[HSE06] wurtzite boron monoarsenide (P6_3mc): average volume per atom = 14 Å3/atom [experimental value: BAs (F-43m): volume = 13.63 Å³/atom (diffraction)]
[r2SCAN] VAlSr2O6 (Fm-3m): average volume per atom = 11 Å3/atom
[r2SCAN] Te8Se (C2): average volume per atom = 36 Å3/atom
[r2SCAN] BiSnK (Imm2): average volume per atom = 37 Å3/atom
[r2SCAN] VScB3 (Cmcm): average volume per atom = 10 Å3/atom
[r2SCAN+rVV10] Gd2NaCsS4 (R-3m): average volume per atom = 26 Å3/atom
[r2SCAN] Ga3Sc2Nd3O12 garnet: average volume per atom = 13 Å3/atom
[r2SCAN] Al2CuCo2Ta2Li (R3m): average volume per atom = 13 Å3/atom
[HSE06] Zn3CdSe2S2 (P-4m2): average volume per atom = 23 Å3/atom
[r2SCAN+U] Ti6FeSbO16 (P2): average volume per atom = 10 Å3/atom
[r2SCAN] ZnMg2F6 (Pnnm): average volume per atom = 11 Å3/atom
[r2SCAN] Al13Mg3O2 (P-3m1): average volume per atom = 15 Å3/atom